First-principles data

When RuRh in P-3m1 (uniaxial strain ε = +3% along [11-20]) is calculated with DFT-r2SCAN, the a-axis length is 2.711 angstrom, the unit-cell edge length c is 17.12 angstrom, the theoretical density is 12.21 g cm⁻³, the mean nearest-neighbour distance is 2.632 angstrom, the min. Ru–1NN distance is 2.612 angstrom and the maximum distance from Ru to its first-shell neighbors is 2.789 angstrom.
We ran DFT-r2SCAN on Y3CuSe6 in P-1 (+2% uniaxial strain along [001]) and found that its a-axis length is 4.258 angstrom, its lattice parameter b is 6.919 angstrom, its unit-cell edge length c is 8.937 angstrom, its theoretical density is 5.241 g cm⁻³, its mean nearest-neighbour distance is 2.623 angstrom and its min. Y–1NN distance is 2.835 angstrom.
We ran DFT-PBEsol on MgBeSnPbAs4 in C2 (I-4 ordering) and found that its a-axis length is 8.194 angstrom, its lattice parameter b is 11.99 angstrom, its unit-cell edge length c is 5.800 angstrom, its theoretical density is 5.423 g cm⁻³ and its mean nearest-neighbour distance is 2.411 angstrom.
We ran r²SCAN+D3(BJ) on TiSnPtSe6 in P3m1 and found that its a-axis length is 3.706 angstrom, its unit-cell edge length c is 17.59 angstrom, its theoretical density is 6.631 g cm⁻³, its mean nearest-neighbour distance is 2.591 angstrom, its min. Ti–1NN distance is 2.585 angstrom and its maximum distance from Ti to its first-shell neighbors is 2.587 angstrom.
When V5CoSi2 in P-4m2 is calculated with DFT-r2SCAN, the a-axis length is 4.604 angstrom, the unit-cell edge length c is 4.631 angstrom, the theoretical density is 6.257 g cm⁻³ and the mean nearest-neighbour distance is 2.372 angstrom.
We ran DFT-r2SCAN on Mg2Ag3PdAl4 in P1 (uniaxial strain ε = +2.4% along [100]) and found that its a-axis length is 5.417 angstrom, its lattice parameter b is 5.271 angstrom, its unit-cell edge length c is 6.951 angstrom, its theoretical density is 5.680 g cm⁻³, its mean nearest-neighbour distance is 2.662 angstrom and its min. Pd–1NN distance is 2.522 angstrom.
We ran DFT-r2SCAN on Au5Zn in P-62m (-1.5% uniaxial strain along [0001]) and found that its a-axis length is 5.017 angstrom, its unit-cell edge length c is 4.683 angstrom, its theoretical density is 17.09 g cm⁻³, its mean nearest-neighbour distance is 2.853 angstrom, its min. Au–1NN distance is 2.828 angstrom and its maximum distance from Au to its first-shell neighbors is 2.931 angstrom.
When Ti2PtTe6 in C2/m (pressure: 6 GPa) is calculated with r²SCAN+D3(BJ), the a-axis length is 16.16 angstrom, the lattice parameter b is 3.736 angstrom, the unit-cell edge length c is 7.598 angstrom, the theoretical density is 7.970 g cm⁻³, the mean nearest-neighbour distance is 2.684 angstrom and the average Te-site bond length (3 nearest neighbors) is 2.700 angstrom.
We ran DFT-HSE06 on zircon-type ScVO4 (+3% (001) biaxial strain) and found that its a-axis length is 6.992 angstrom, its unit-cell edge length c is 5.999 angstrom, its theoretical density is 3.621 g cm⁻³, its mean nearest-neighbour distance is 1.787 angstrom, its min. V–1NN distance is 1.700 angstrom and its maximum distance from V to its first-shell neighbors is 1.700 angstrom. As measured, unstrained ScVO4 (I41/amd) has a = 6.788, c = 6.139 Å (296 K, diffraction) and a density of 3600 kg/m³.
When Ca2TaO3 in Immm (at 8 GPa) is calculated with DFT-r2SCAN, the a-axis length is 3.069 angstrom, the lattice parameter b is 4.541 angstrom, the unit-cell edge length c is 10.14 angstrom, the theoretical density is 7.266 g cm⁻³, the mean nearest-neighbour distance is 2.257 angstrom and the min. Ca–1NN distance is 2.271 angstrom.
We ran DFT-PBEsol on CdInAsS in R3m and found that its a-axis length is 4.229 angstrom, its unit-cell edge length c is 20.61 angstrom, its theoretical density is 5.217 g cm⁻³ and its mean nearest-neighbour distance is 2.561 angstrom.
We ran DFT-r2SCAN on Ba2FePbO6 in Fm-3m (pressure: 12 GPa) (remark: not the ground state) and found that its a-axis length is 8.020 angstrom, its theoretical density is 8.158 g cm⁻³, its mean nearest-neighbour distance is 2.104 angstrom, its min. Pb–1NN distance is 2.118 angstrom, its maximum distance from Pb to its first-shell neighbors is 2.118 angstrom and its relative change in volume ΔV/V0 is -6.949 %.
We ran DFT-r2SCAN on Co5Cu2 in Immm and found that its a-axis length is 2.464 angstrom, its lattice parameter b is 3.599 angstrom, its unit-cell edge length c is 17.34 angstrom, its theoretical density is 9.112 g cm⁻³ and its mean nearest-neighbour distance is 2.457 angstrom.
When TiRu6Si5 in Cmmm is calculated with DFT-r2SCAN, the a-axis length is 4.146 angstrom, the lattice parameter b is 12.47 angstrom, the unit-cell edge length c is 5.867 angstrom, the theoretical density is 8.704 g cm⁻³ and the mean nearest-neighbour distance is 2.517 angstrom.
When Ti3In2 in R-3m is calculated with DFT-r2SCAN, the a-axis length is 4.683 angstrom, the unit-cell edge length c is 14.98 angstrom, the theoretical density is 6.533 g cm⁻³ and the mean nearest-neighbour distance is 2.872 angstrom.
We ran DFT-r2SCAN on La2SiO5 in C2/c and found that its a-axis length is 11.44 angstrom, its lattice parameter b is 11.85 angstrom, its unit-cell edge length c is 11.66 angstrom, its theoretical density is 4.921 g cm⁻³, its mean nearest-neighbour distance is 1.911 angstrom and its lattice angle β of the conventional cell is 98.80 °.
When RuSe4 in C2/m is calculated with r²SCAN+rVV10, the a-axis length is 11.77 angstrom, the lattice parameter b is 3.790 angstrom, the unit-cell edge length c is 4.891 angstrom, the theoretical density is 6.519 g cm⁻³, the mean nearest-neighbour distance is 2.427 angstrom and the lattice angle β of the conventional cell is 103.1 °.
When MgLaIrGe2 in I-4m2 (uniaxial strain ε = +3.6% along [001]) is calculated with DFT-r2SCAN, the a-axis length is 4.159 angstrom, the unit-cell edge length c is 11.54 angstrom, the theoretical density is 8.329 g cm⁻³, the mean nearest-neighbour distance is 2.722 angstrom, the min. Ge–1NN distance is 2.595 angstrom and the maximum distance from Ge to its first-shell neighbors is 2.665 angstrom.
We ran DFT-r2SCAN on CuNiSbS3 in P212121 and found that its a-axis length is 4.898 angstrom, its lattice parameter b is 7.436 angstrom, its unit-cell edge length c is 12.33 angstrom, its theoretical density is 5.033 g cm⁻³, its mean nearest-neighbour distance is 2.276 angstrom and its min. Cu–1NN distance is 2.263 angstrom. Experimentally, it has a = 4.9, b = 7.422, c = 12.508 Å (X-ray diffraction, on the paper's own axes) and a density of 4.966 g/cm³ (lapieite, calculated from X-ray cell).
When In2BSbAs2 in Imm2 (uniaxial strain ε = -0.5% along [100]) is calculated with DFT-r2SCAN, the a-axis length is 4.018 angstrom, the lattice parameter b is 4.074 angstrom, the unit-cell edge length c is 18.26 angstrom, the theoretical density is 5.691 g cm⁻³, the mean nearest-neighbour distance is 2.457 angstrom and the min. As–1NN distance is 2.292 angstrom.
We ran DFT-r2SCAN on Mg2LaAs2 in P-3m1 (+1.5% (0001) biaxial strain) and found that its a-axis length is 4.436 angstrom, its unit-cell edge length c is 7.182 angstrom, its theoretical density is 4.577 g cm⁻³, its mean nearest-neighbour distance is 2.769 angstrom, its min. La–1NN distance is 3.170 angstrom and its maximum distance from La to its first-shell neighbors is 3.170 angstrom.
When Pt4S in P-42_1c (pressure: 10 GPa) is calculated with DFT-r2SCAN, the a-axis length is 5.140 angstrom, the unit-cell edge length c is 5.550 angstrom, the theoretical density is 18.40 g cm⁻³, the mean nearest-neighbour distance is 2.328 angstrom, the min. S–1NN distance is 2.328 angstrom and the maximum distance from S to its first-shell neighbors is 2.534 angstrom.
We ran DFT-PBEsol on Fe2Co5Ni in I4/mmm (uniaxial strain ε = -1% along [001]) and found that its a-axis length is 4.948 angstrom, its unit-cell edge length c is 6.891 angstrom, its theoretical density is 9.156 g cm⁻³, its mean nearest-neighbour distance is 2.455 angstrom, its min. Fe–1NN distance is 2.455 angstrom and its maximum distance from Fe to its first-shell neighbors is 2.474 angstrom.
We ran DFT-PBEsol on CuGa4MnSe8 in R3m (+4.5% biaxial strain in the (0001) plane) and found that its a-axis length is 7.812 angstrom, its unit-cell edge length c is 17.65 angstrom, its theoretical density is 5.495 g cm⁻³, its mean nearest-neighbour distance is 2.495 angstrom, its min. Se–1NN distance is 2.379 angstrom and its maximum distance from Se to its first-shell neighbors is 2.688 angstrom.